[PET-OMat-S+D3(BJ) (machine-learned potential)] PbSnI4 (space group P2/m), sheet, 2 layers: cleavage energy Ecl = 0.2 J m-2
[PBE] beta-FeB (space group Pnma), (001) surface, 7.9 Å film: work function = 4.7 eV; vs measured: FeB (Pnma): work function 3.6 eV
[PBE] IrPtO4 (space group Cmmm), (010) surface, 6.5 Å film: work function = 6.4 eV
[RPBE] zinc-blende BSb(110) slab, 9.2 Å thick film: surface energy σ = 1.1 J m-2
[HSE06@PBE] fluorite CdF2 (space group Fm-3m), (111) surface, 6.2 Å film: theoretical band-gap energy = 5.3 eV; vs measured: bulk CdF2 (Fm-3m): band gap 8.0 eV (approximate)
[PBE] Ag2Al3 (space group C2/m), (001) surface, 10.0 Å film: work function = 4.2 eV
[PBE] SnSiO4 (space group P-421m), neutral Sn-on-Si antisite, 24-atom cell, from the pure elements: formation enthalpy = 3.4 eV
[LDA] CsCd4As3 (space group R-3m), neutral V_Cs defect, 32-atom supercell, referenced to the pure elements (remark: doubtful: it includes the strain energy of another functional's geometry): formation enthalpy = 2.3 eV
[r2SCAN] ordered W0.5Mo0.5 (space group Cmmm) (remark: doubtful: it includes the strain energy of another functional's geometry): E_form = 0.0 eV atom⁻¹
[PBE+D3(BJ)] PtTe (space group R-3m): a = 3.968 Å, lattice parameter c = 19.63 Å, ρ_calc = 12.01 g/cm^3, average nearest-neighbor distance ⟨dNN⟩ = 2.605 Å, average layer spacing d_avg = 6.545 Å; vs measured: a = 3.958, c = 19.819 Å (295 K, powder X-ray diffraction)
[GLLB-SC] ordered Mg0.5Zn0.5Cl2 (space group C2/m) (remark: doubtful): directionally averaged hole effective mass (harmonic mean) = 1.451 m0
[PBE] Co2PtNi2 (space group R3m): net spin moment = 1.0 Bohr magnetons per atom
[PBEsol] Nb4CN2(100) slab (space group I-4m2), 8.8 Å thick film: average nearest-neighbor distance ⟨dNN⟩ = 2.113 Å, film thickness (nucleus to nucleus) = 6.914 Å, closest atom–atom distance = 2.043 Å
[PBE+D3(BJ)] TaSSe (space group P21/m), sheet, 3 layers: DOS within ~0.2 eV of EF = 0.482 states/eV per atom
[PBEsol] WTaTe4 (space group P-6m2), Sc_W defect, 25% Sc substitution: DOS within ~0.4 eV of EF = 0.656 states/eV per atom
[MACE-MPA-0 (machine-learned potential)] MgZnSnGeO6 (space group R3): bulk modulus B0 = 155 GPa
[r2SCAN] Ta4AlC3 (space group P63/mmc), Hg substituting for Al, 12.5% Hg: DOS within ~0.4 eV of EF = 0.261 states/eV per atom
[PBE] BaCO3 (space group Pnma): theoretical lowest direct band-gap energy E_dir = 4.438 eV
[PBE] CaCu2O3 (space group Pmmn): a = 4.143 Å, b-axis lattice constant = 10.13 Å, lattice parameter c = 3.674 Å; vs measured: a = 9.946, b = 4.079, c = 3.46 Å (on the paper's own axes)
[PET-MAD-S 1.6 (machine-learned potential)] wurtzite AlAs: VRH shear modulus G = 39.75 GPa, isotropic Young's modulus in the Voigt–Reuss–Hill (VRH) scheme = 100.1 GPa, elastic modulus C11 = 128.8 GPa, elastic modulus C12 = 46.61 GPa, elastic modulus C13 = 31.11 GPa, elastic modulus C33 = 147.6 GPa; vs measured: AlAs (F-43m): shear modulus 42.4 GPa, Young's modulus 116 GPa
[RPBE] CuMgS2 (space group C2/m), (100) surface, 13.3 Å film: DOS within ~0.2 eV of EF = 0.453 states/eV per atom
[PET-OMat-S (machine-learned potential)] NiAl(11-20) slab (space group R-3m), 8.1 Å thick film: surface energy σ = 1.6 J m-2
[PBE] AuBe5-type ZrNi5 (space group F-43m), Mo substituting for Zr, 1 in 4: a = 6.662 Å, mean distance between the dopant and its 16 nearest neighbours = 2.739 Å, lattice volume change on a per-atom basis = -1.880 %
[optB88-vdW] CSi3 (space group P2/m): DOS within ~0.4 eV of EF = 0.103 states/eV per atom
[rigid-ion Morse (force field)] CaZrO3 (space group I4/mcm): V/N = 13 A^3/atom; vs measured: CaZrO3 (Pm-3m): volume 12.99 Å³/atom (diffraction)
[PBE] Ge2N2O (space group Cmc21): ρ_calc = 4.399 g/cm^3, average nearest-neighbor distance ⟨dNN⟩ = 1.806 Å, a = 9.436 Å, b-axis lattice constant = 5.843 Å, lattice parameter c = 5.183 Å, average distance between Ge and its 4 nearest neighbours = 1.832 Å; vs measured: a = 9.312, b = 5.755, c = 5.105 Å (diffraction, on the paper's own axes)
[PET-OMAD-S (machine-learned potential)] ZrMoP2(11-20) slab (space group P-6m2), 4.9 Å thick film: surface energy σ = 2.0 J m-2
[PW91] BaSrTiSnO6 (space group I-4), Sb_Ti defect, 1/4 substitution (remark: doubtful: it includes the strain energy of another functional's geometry): substitution energy E_sub = 7.3 eV
[PBE] BaYCu2O5 (space group P4/mmm), Li substituting for Cu, 1 in 8: DOS within ~0.4 eV of EF = 0.449 states/eV per atom
[PBE] WMoP3As (space group Cm), neutral V_As defect, 36-atom supercell, referenced to the pure elements: formation enthalpy = 1.4 eV
[HSE06] GeSb2Se2Te2 (space group R3m) (remark: doubtful: the gap is so narrow that the bands may be crossed or inverted): theoretical lowest direct band-gap energy E_dir = 0.074 eV
[PBE] L11 CoPt(10-10) slab, 5.5 Å thick film: DOS within ~0.2 eV of EF = 1.292 states/eV per atom, near-EF spin polarization = -66.88 %, highest spin moment of any atom = 2.000 μ_B